Computed values

Compound & Symmetry & measured & Functional & Result \\
\hline
Cd2(AsO4)F & C2/c, no. 15 & volume 14.01 Å³/atom (diffraction) & r²SCAN & volume 14.2 Å³ per atom \\
Mg2AgAu & P4/mmm, no. 123 & - & r²SCAN & wavelength (dip in reflectance) 660 nm; reflectance (dip in reflectance) 76 % \\
Ba2CaPt2 & P4/mbm, no. 127 & - & r²SCAN & field gradient Vzz (Ba) -6.48 ×10²¹ V/m²; field gradient's asymmetry (Ba) 0.24; quadrupole coupling size (Ba) 37.0 MHz; highest NQR line (Ba) 18.7 MHz; field gradient Vzz (Ca) 2.18 ×10²¹ V/m²; field gradient's asymmetry (Ca) 0.00 \\
RhPd5In2 & Pbam, no. 55 & - & r²SCAN & energy of formation -0.39 eV per atom \\
LiBa2CuAs2 & P-6m2, no. 187 & - & HSE & calculated band gap 1.04 eV \\
Sc4AuZn3 & P4/mmm, no. 123 & - & r²SCAN & states at the Fermi level 0.55 per eV per atom \\
double perovskite La2NiIrO6 & - & - & r2SCAN+U & quadrupole coupling size (Ni) 7.95 MHz; highest NQR line (Ni) 4.22 MHz \\
GaTe & C2/m & - & r2SCAN+rVV10 shifted to the HSE06 gap & refractive index at 589 nm (at 46° from c) 3.17; refractive index at 589 nm (along b) 3.34; refractive index at 589 nm (at 21° from a) 3.40 \\